We ran r²SCAN on monoclinic CsNa₂Be₆(BO₃)₅ (C2) and found that its energy separation between the two highest valence bands is 0.00 eV. When orthorhombic Rb₂BeTe₂ (Ibam) is calculated with r²SCAN+rVV10, the calculated direct gap Eg,dir with spin-orbit coupling included is 2.86 eV. We ran r²SCAN on hexagonal diamond silicon (P6₃/mmc) and found that its in-plane (ab) electron effective mass is 0.20 mₑ and its electron effective mass along c is 1.1 mₑ. In the lab, Si (Fd-3m) shows an electron mass of 0.191 mₑ (the transverse mass). In the lab, Si (phase not stated) shows an electron mass of 0.19 m_e (light electrons (smaller of two masses)). We ran r²SCAN on tetragonal ordered LaCoSn₀.₅Si₀.₅ (P4mm) and found that its mean Bader charge on lanthanum atoms is 1.30 e, its mean Bader charge on cobalt atoms is -0.40 e, its mean Bader charge on tin atoms is -0.91 e and its mean Bader charge on silicon atoms is -0.90 e. We ran r²SCAN on orthorhombic NiSbTe (Pmn2₁) and found that its elastic constant C11 is 145 GPa, its elastic constant C12 is 60.9 GPa, its elastic constant C13 is 40.7 GPa, its elastic constant C22 is 136 GPa, its elastic constant C23 is 66.2 GPa and its elastic constant C33 is 164 GPa. We ran r²SCAN on orthorhombic Ca₃GaN₃ (Cmce) and found that its calculated band gap Eg is 2.49 eV. When rhombohedral Gd₂AgAl₃ (R-3m) is calculated with r²SCAN, the partial DOS of Gd 5d states at EF per eV and Gd atom is 0.81, the partial DOS of Gd 4f states at EF per eV and Gd atom is 0.036, the partial DOS of Ag 4d states at EF per eV and Ag atom is 0.069 and the partial DOS of Al 3p states at EF per eV and Al atom is 0.25. We ran r²SCAN on tetragonal YbFe₄Al₈ (I4/mmm) and found that its saturation magnetization is 0.46 T and its spin polarisation at the Fermi level is -46 %.